Calculations on the Li-Rh-Cu-Bi compound LiRhCuBi (space group F-43m, #216) (on the lattice of LiRhPdBi) with PBEsol yield a mean nearest-neighbour distance of 2.756 Å and a ⟨dNN⟩ (Cu site, 8-fold coordination) of 2.756 Å.
Calculations on WGeSi (space group Amm2, #38) with PBE (remark: doubtful) yield a DOS within ~0.4 eV of EF of 0.203 states/eV per atom.
With PBEsol, we obtain for LiCrS2 (space group C2/m) (+1.6% biaxial strain in the (001) plane, other dimensions held) a theoretical energy gap of 0.84 eV.
Calculations on zinc-blende GaP (space group F-43m) with GFN1-xTB (tight binding) yield an average volume per atom of 22.5 Å^3/atom. In the lab, it shows a volume of 20.24 Å³/atom (diffraction).
Calculations on zirconium titanium silicide (ZrTiSi2) (space group P-6m2, #187) with PET-OMAD-S (machine-learned potential) (remark: without LO-TO splitting) yield a highest phonon wavenumber at q = 0 (without LO–TO splitting) of 404 cm-1.
With PET-OMat-S (machine-learned potential), we obtain for the Ir-Rh-Al compound Ir3RhAl4 (space group Im-3m, #229) (remark: without LO-TO splitting) a highest phonon wavenumber at q = 0 (without LO–TO splitting) of 336 cm-1.
Calculations on Zn5S3Se2 (space group R3m) with PBE+D3(BJ) yield a theoretical energy gap of 1.38 eV.
With PBEsol, we obtain for NaPdIn (space group F-43m) (at 1.5 GPa) an average volume per atom of 22.0 Å^3/atom.
With MS2, we obtain for Zr2CN (space group P4/mmm, #123) (+1.2% shear strain between [110] and [001]) a DOS within ~0.4 eV of EF of 0.249 states/eV per atom, a strain-induced change in total energy of 0.947 meV/atom and a shear stress of 1.949 GPa.
Calculations on manganese aluminum oxide (Mn3Al2O6) (space group Cm, #8) with PBE+U yield a highest spin magnetic moment among all atomic sites of 4.500 Bohr magnetons.
Calculations on V4Nb2N3 (space group C2/m) with MACE-MPA-0 (machine-learned potential) yield an average volume per atom of 11.7 Å^3/atom.
Calculations on tungsten molybdenum silicide (W2MoSi6) (space group C222, #21) (+2.4% biaxial strain in the (001) plane) with PBE yield an a-axis lattice constant of 4.723 Å, a unit-cell parameter b of 8.190 Å, a lattice constant c of 6.535 Å, a ρ of 8.305 g/cm³, a mean nearest-neighbour distance of 2.561 Å and a minimum distance from W to its nearest neighbors of 2.579 Å.